compound  space group  method  result  observed
BaTiOF4  Pbcm  r²SCAN with independent particles and HSE06's gap, at long wavelengths  IPA birefringence Δn(0) in the static limit 0.110; static refractive index in the independent-particle approximation 1.73  -
Ba2Sr2CaTi5O15  Pm  r²SCAN with independent particles and HSE06's gap, at long wavelengths  IPA birefringence Δn(0) in the static limit 0.038; static refractive index in the independent-particle approximation 2.19  -
CuNbO3F  P-1  r²SCAN+U with independent particles and r²SCAN+U's gap, at long wavelengths  IPA birefringence Δn(0) in the static limit 0.306; static refractive index in the independent-particle approximation 2.22  -
Sb2TeSe2  R3m  r²SCAN with independent particles and HSE06's gap, at long wavelengths  IPA birefringence Δn(0) in the static limit 0.547; static refractive index in the independent-particle approximation 5.98  -
wolframite-type ScTaO4  P2/c  r²SCAN with independent particles and HSE06's gap, at long wavelengths  IPA birefringence Δn(0) in the static limit 0.081; static refractive index in the independent-particle approximation 2.08  -
YScO2(O2)  Cm  r²SCAN with independent particles and HSE06's gap, at long wavelengths  IPA birefringence Δn(0) in the static limit 0.140; static refractive index in the independent-particle approximation 1.96  -
TaVO4  I41md  r²SCAN+U with independent particles and r²SCAN+U's gap, at long wavelengths  IPA birefringence Δn(0) in the static limit 0.006; static refractive index in the independent-particle approximation 2.46  -
AgIn3Sb2Te2  P-4m2  r²SCAN with independent particles and HSE06's gap, at long wavelengths  IPA birefringence Δn(0) in the static limit 0.018; static refractive index in the independent-particle approximation 3.33  -
KGdCuO3  Immm  r²SCAN+U with independent particles and r²SCAN+U's gap, at long wavelengths  IPA birefringence Δn(0) in the static limit 0.242; static refractive index in the independent-particle approximation 2.13  -
Ga3AlN4  Pm  r²SCAN with independent particles and G0W0's gap, at long wavelengths  IPA birefringence Δn(0) in the static limit 0.025; static refractive index in the independent-particle approximation 2.13  -
MgGeP2  I-42d  r²SCAN with independent particles and HSE06's gap, at long wavelengths  IPA birefringence Δn(0) in the static limit 0.048; static refractive index in the independent-particle approximation 2.87  -
Ga4V2O9  P-3c1  r²SCAN+U with independent particles and r²SCAN+U's gap, at long wavelengths  IPA birefringence Δn(0) in the static limit 0.064; static refractive index in the independent-particle approximation 2.13  -
SrY2O4  Pnma  r²SCAN with independent particles and HSE06's gap, at long wavelengths  IPA birefringence Δn(0) in the static limit 0.034; static refractive index in the independent-particle approximation 1.91  -
monoclinic Gd2Mo3O12  -  r²SCAN+U with independent particles and r²SCAN+U's gap, at long wavelengths  IPA birefringence Δn(0) in the static limit 0.103; static refractive index in the independent-particle approximation 2.22  Gd2Mo3O12 (orthorhombic, Pba2): refractive index 1.8146 (single crystal, at 1064.2 nm, middle principal value)
β-MgMoO4  -  r²SCAN with independent particles and HSE06's gap, at long wavelengths  IPA birefringence Δn(0) in the static limit 0.030; static refractive index in the independent-particle approximation 1.91  refractive index 1.83 (powder, at 589 nm, middle principal value, grain immersion in white light)
KInTe2  I4/mcm  an independent-particle absorption spectrum (r²SCAN+rVV10, shifted to HSE06's gap)  IPA birefringence Δn(0) in the static limit 0.292; spread of the absorption onset energy E_onset between polarisations 0.17 eV; static refractive index in the independent-particle approximation 2.64; independent-particle electronic dielectric constant 6.98; photovoltaic efficiency limit for an absorber thickness of 50 nm 4.7 %; calculated absorption onset offset E_onset − Eg 0.79 eV  -
chalcopyrite ZnSiAs2  -  r²SCAN+rVV10 with independent particles and HSE06's gap, at long wavelengths  IPA birefringence Δn(0) in the static limit 0.020; static refractive index in the independent-particle approximation 3.22  refractive index 3.1 (experimental value quoted from a compilation)
Sn2OF5  C2/m  r²SCAN with independent particles and HSE06's gap, at long wavelengths  IPA birefringence Δn(0) in the static limit 0.056; static refractive index in the independent-particle approximation 1.67  -
LuBiO3  R3c  r²SCAN with independent particles and HSE06's gap, at long wavelengths  IPA birefringence Δn(0) in the static limit 0.012; static refractive index in the independent-particle approximation 2.14  -
Sr2ZnGe2O7  P-421m  r²SCAN with independent particles and HSE06's gap, at long wavelengths  IPA birefringence Δn(0) in the static limit 0.035; static refractive index in the independent-particle approximation 1.71  -
Ga4GeSb2Se  I-4  r²SCAN with independent particles and G0W0's gap, at long wavelengths  IPA birefringence Δn(0) in the static limit 0.039; static refractive index in the independent-particle approximation 3.61  -
pyrochlore Y2Ge2O7  Fd-3m  r²SCAN with independent particles and HSE06's gap, at long wavelengths  IPA birefringence Δn(0) in the static limit 0.000; static refractive index in the independent-particle approximation 1.95  Y2Ge2O7 (P41212): refractive index 1.84
Rb2LiNbSe4  Fddd  r²SCAN+rVV10 with independent particles and HSE06's gap, at long wavelengths  IPA birefringence Δn(0) in the static limit 0.079; static refractive index in the independent-particle approximation 2.19  -
Cd3Te2Se  Cc  r²SCAN with independent particles and HSE06's gap, at long wavelengths  IPA birefringence Δn(0) in the static limit 0.001; static refractive index in the independent-particle approximation 2.62  -